Computed values

orthorhombic ZrTi4N5 (Immm)
functional: PET-OMAD-S (machine-learned potential)
average volume per atom: 9.8 A^3/atom

rhombohedral In2Ga3N5 (R3m), -2.4% biaxial strain in the (0001) plane
functional: GFN1-xTB (tight binding)
average volume per atom: 14.0 A^3/atom

tetragonal NdBi2O4Br (P4/mmm)
functional: MACE-MPA-0 (machine-learned potential)
average volume per atom: 18.6 A^3/atom
experiment: volume 17.78 Å³/atom (diffraction)

WMoSe3Te (P3m1), -1.5% uniaxial strain along [1-100]
functional: PBE+D3(BJ)
average volume per atom: 20.6 A^3/atom

orthorhombic AgBiI4 (Imma)
functional: PET-OMAD-S+D3(BJ) (machine-learned potential)
average volume per atom: 33.5 A^3/atom

monoclinic ZrSi5Ge6 (C2)
functional: PET-OMAD-S (machine-learned potential)
average volume per atom: 22.5 A^3/atom

rhombohedral Hf2Nb3N5 (R-3m)
functional: PBEsol
average volume per atom: 10.8 A^3/atom

monoclinic AgCu2Sn (Pm)
functional: PBE
average volume per atom: 16.3 A^3/atom

rhombohedral Na4ZnPAs (R3m)
functional: PBEsol
average volume per atom: 25.5 A^3/atom

monoclinic Ag4PdNiSn2 (Pm), +1% biaxial strain in the (001) plane
functional: MACE-MPA-0 (machine-learned potential)
average volume per atom: 17.9 A^3/atom

orthorhombic TaWO5 (Amm2), +4.5% biaxial strain in the (100) plane
functional: PBEsol
average volume per atom: 14.6 A^3/atom

MgCo6Ge6 (P6/mmm), +3.6% uniaxial strain along [11-20]
functional: PET-OMAD-S (machine-learned potential)
average volume per atom: 12.9 A^3/atom
experiment: unstrained MgCo6Ge6 (P6/mmm): volume 13.27 Å³/atom (diffraction)

WSTe (R3m)
functional: PBE+D3(BJ)
average volume per atom: 20.3 A^3/atom

triclinic Zn4S2SeTe (P1), P1 order with 50% unlike pairs
functional: PBE
average volume per atom: 23.2 A^3/atom

CrO (P42/mmc), -0.8% biaxial strain in the (001) plane
functional: PBEsol
average volume per atom: 10.7 A^3/atom

tetragonal Zr2CdP2 (P4mm), at 10 GPa
functional: PBEsol
average volume per atom: 21.4 A^3/atom